Simulation summary

Formula & Symmetry & System & expt. & Theory & Remark & Result \\
\hline
ClSi$_{15}$ & #8 & intermediate defect pair & - & MS0 & - & calculated maximum bandgap in the neighbourhood of the Fermi energy 0.665 eV; calculated E$_{LUMO}$ − E$_{HOMO}$ 0.000 eV \\
hexagonal LiO & P63/mmc & - & optical gap 3.0 eV (powder, 295 K, UV/Vis diffuse reflectance) & mBJ & - & calculated maximum bandgap in the neighbourhood of the Fermi energy 5.133 eV; calculated E$_{LUMO}$ − E$_{HOMO}$ 5.133 eV \\
Ba$_{3}$ClInSe$_{4}$ & #140 & neutral barium-site vacancy (V$_{\mathrm{Ba}}$) (14-fold site), supercell of 36 atoms & - & HSE & - & calculated maximum bandgap in the neighbourhood of the Fermi energy 2.898 eV; net magnetic moment of the simulation cell (spin only) 2 μB; highest spin moment of any atom 0.127 μB \\
ordered Sr$_{0.75}$Ca$_{0.25}$F$_{2}$ & #139 & neutral fluorine self-interstitial (F$_{\mathrm{i}}$), supercell of 48 atoms & - & sX-LDA & - & calculated maximum bandgap in the neighbourhood of the Fermi energy 6.125 eV; calculated E$_{LUMO}$ − E$_{HOMO}$ 2.971 eV; net magnetic moment of the simulation cell (spin only) 1 μB; highest spin moment of any atom 0.840 μB \\
LaN$_{2}$OTa & #11 & - & LaN2OTa (monoclinic perovskite, C2/m): band gap 1.95 eV (powder, UV-vis diffuse reflectance) & HISS & - & calculated maximum bandgap in the neighbourhood of the Fermi energy 3.858 eV; calculated E$_{LUMO}$ − E$_{HOMO}$ 3.858 eV \\
Al$_{4}$As$_{2}$InSb$_{3}$ & #8 & neutral aluminum-site vacancy (V$_{\mathrm{Al}}$) (site 4 of 4), supercell of 30 atoms & - & HSE & - & calculated maximum bandgap in the neighbourhood of the Fermi energy 1.252 eV; calculated E$_{LUMO}$ − E$_{HOMO}$ 0.000 eV \\
O$_{4}$SnSr$_{2}$ & #138 & cerium substitutional on strontium (Ce$_{\mathrm{Sr}}$), substituted fraction x = 1/8 & undoped O4SnSr2 (Cmce): optical gap 4.6 eV (roughly, at an unstated temperature, by optical absorption) & r²SCAN & doubtful: the moment doesn't fit the electron count, so bands are partly filled on this k-mesh & calculated maximum bandgap in the neighbourhood of the Fermi energy 3.095 eV; calculated E$_{LUMO}$ − E$_{HOMO}$ 0.000 eV \\
Fr2SiCl6 & Fm-3m & S substituting for Cl, 1 in 24 & - & r2SCAN0 & doubtful & calculated maximum bandgap in the neighbourhood of the Fermi energy 2.971 eV \\
Na2AcYS4 & P2/m & P substituting for S (next to 2 Ac, 3 Na and 1 Y), 1 in 16 & - & DD-r2SCANH & doubtful & calculated maximum bandgap in the neighbourhood of the Fermi energy 1.795 eV \\
titanite-type CaGe$_{2}$O$_{5}$ & #15 & - & - & HSE & - & calculated maximum bandgap in the neighbourhood of the Fermi energy 4.646 eV; calculated E$_{LUMO}$ − E$_{HOMO}$ 4.646 eV \\
MgPd3O6 & Cmmm & neutral Mg vacancy, 40-atom cell & - & SOGGA & doubtful: the moment doesn't fit the electron count, so bands are partly filled on this k-mesh & calculated maximum bandgap in the neighbourhood of the Fermi energy 0.373 eV; calculated E$_{LUMO}$ − E$_{HOMO}$ 0.000 eV \\
β-H$_{3}$KSi & - & neutral hydrogen self-interstitial (H$_{\mathrm{i}}$), supercell of 40 atoms & - & PBE0 & - & calculated maximum bandgap in the neighbourhood of the Fermi energy 1.841 eV; calculated E$_{LUMO}$ − E$_{HOMO}$ 1.841 eV; net magnetic moment of the simulation cell (spin only) 1 μB; highest spin moment of any atom 0.102 μB \\
ordered In$_{0.75}$Ga$_{0.25}$Se & #8 & aluminum substitutional on indium (Al$_{\mathrm{In}}$) (site 3 of 3), substituted fraction x = 1/12 & - & HSE06+D3(BJ) & - & calculated maximum bandgap in the neighbourhood of the Fermi energy 1.359 eV; calculated E$_{LUMO}$ − E$_{HOMO}$ 1.359 eV \\
Bi2SSe2 & C2/m & Pb substituting for Bi, 1 in 14 & - & MGGAC & - & calculated maximum bandgap in the neighbourhood of the Fermi energy 1.000 eV; calculated E$_{LUMO}$ − E$_{HOMO}$ 0.000 eV \\
CuLaO$_{2}$ & #194 & - & - & DD-RSH-CAM & - & calculated maximum bandgap in the neighbourhood of the Fermi energy 4.741 eV; calculated E$_{LUMO}$ − E$_{HOMO}$ 4.741 eV \\
Ag$_{2}$Cr$_{3}$S$_{8}$Ta & #10 & neutral sulfur-site vacancy (V$_{\mathrm{S}}$) (next to 2 Ag and 3 Cr), supercell of 28 atoms & - & HSE & not the ground state & calculated maximum bandgap in the neighbourhood of the Fermi energy 1.059 eV; calculated E$_{LUMO}$ − E$_{HOMO}$ 1.059 eV; net magnetic moment of the simulation cell (spin only) 18 μB; highest spin moment of any atom 3.110 μB \\